First-principles data

WCo5 (Cmmm), -1.2% biaxial strain in the (001) plane | DFT (PBEsol) | cell parameter a: 3.485 angstrom | b-axis lattice constant: 10.38 angstrom | unit cell dimension c: 3.577 angstrom | mass density: 12.28 g/cm3 | average nearest-neighbor distance: 2.428 angstrom | min. Co–1NN distance: 2.387 angstrom
nickel monogermanide (#194) | AM05 | mean atomic volume: 14 Å³ per atom; vs experiment: NiGe (Pnma): volume 13.40 Å³/atom (diffraction)
RhSn2 (Fm-3m) | DFT (PBEsol) | incompressibility: 115 GPa
cubic Laves phase NbCo₂ | vdW-DF | mean atomic volume: 13 Å³ per atom; vs experiment: volume 12.95 Å³/atom (diffraction)
Ga2Al4As3N3 (P3m1) | DFT (r2SCAN) | calculated band gap: 0.0 eV
Ni₇AuSn₈ (#164) | SevenNet-0 (machine-learned potential) | formation energy per atom: -0.2 eV/atom
LaYSiN₂O₂ (#156), constrained to the LaYCN₂O₂ lattice | DFT (PBEsol) (remark: doubtful) | directionally averaged hole effective mass (harmonic mean): 1.925 m₀
AuIn₂ (#62), (010) in-plane biaxial strain of +2% | PET-MAD-S 1.6 (machine-learned potential) | mean atomic volume: 23 Å³ per atom; vs experiment: unstrained AuIn2 (Fm-3m): volume 22.91 Å³/atom (diffraction)
C₆F₄I₂ (#14) | DFT-LDA (remark: doubtful: it includes the strain energy of another functional's geometry) | formation energy per atom: -0.6 eV/atom
CdAl2SnO6 (P-3m1), -2% biaxial strain in the (0001) plane | r2SCAN+D3(BJ) | lattice strain perpendicular to the (0001) planes: 3.883 %
ZrTaPt₈ (#65) | PET-OMAD-S (machine-learned potential) | mean atomic volume: 16 Å³ per atom
Sc₄ZrAg₅ (#123) | r2SCAN+SOC | formation energy per atom: -0.2 eV/atom
Hf6CN2 (P-31m) | r2SCAN+SOC | formation energy per atom: -1.2 eV/atom
LuPdAl (#62) | hybrid DFT (HSE06) | DOS within ~0.4 eV of E_F: 0.356 states/eV per atom
Hf2Pt2Co2ZnGa (P-4m2), +0.75% uniaxial strain along [110] | DFT (PBEsol) | total magnetic moment per atom: 0.3 μ_B/atom
Ag₃PSe₄ (#31), (001)-plane biaxial strain: +3%, cell clamped out of plane | DFT (r2SCAN) | E_strained − E_unstrained: 12.99 meV per atom | direction-averaged in-plane stress σ_ip (positive for tension): 2.679 GPa
Hf₃SiO (#63) | SCAN+rVV10 | DOS within ~0.2 eV of E_F: 0.265 states/eV per atom
Ni₃Al₅ (#12) | v2-sregTM | calculated band gap: 0.0 eV
GeBi₂Te₄ (#119) | MACE-MPA-0 (machine-learned potential) (remark: without LO-TO splitting) | ω_max(Γ): 106 1/cm; vs experiment: GeBi2Te4 (R-3m): highest zone-centre phonon 159.8 cm⁻¹ (single crystal, 4 K, Raman scattering)
Ir₂GeB₂ (#139) | PET-OMAD-S (machine-learned potential) | mean atomic volume: 12 Å³ per atom
C₄HN₅ (#14), pressurized to 6 GPa | r2SCAN+D3(BJ)-ATM | mean atomic volume: 10 Å³ per atom; vs experiment: C4HN5 (P21/c) at ambient pressure: volume 12.72 Å³/atom (200 K, diffraction)
Pb₃SnMgTe₅ (#160) | DFT (PBEsol) | conduction-band effective mass: 0.17 m₀
Au4Ag2Sn3 (C2/m) | DFT (r2SCAN) (remark: without LO-TO splitting) | ω_max(Γ): 157 1/cm
Fr₂PdF₆ (#225) | DFT (PBEsol) | mean atomic volume: 21 Å³ per atom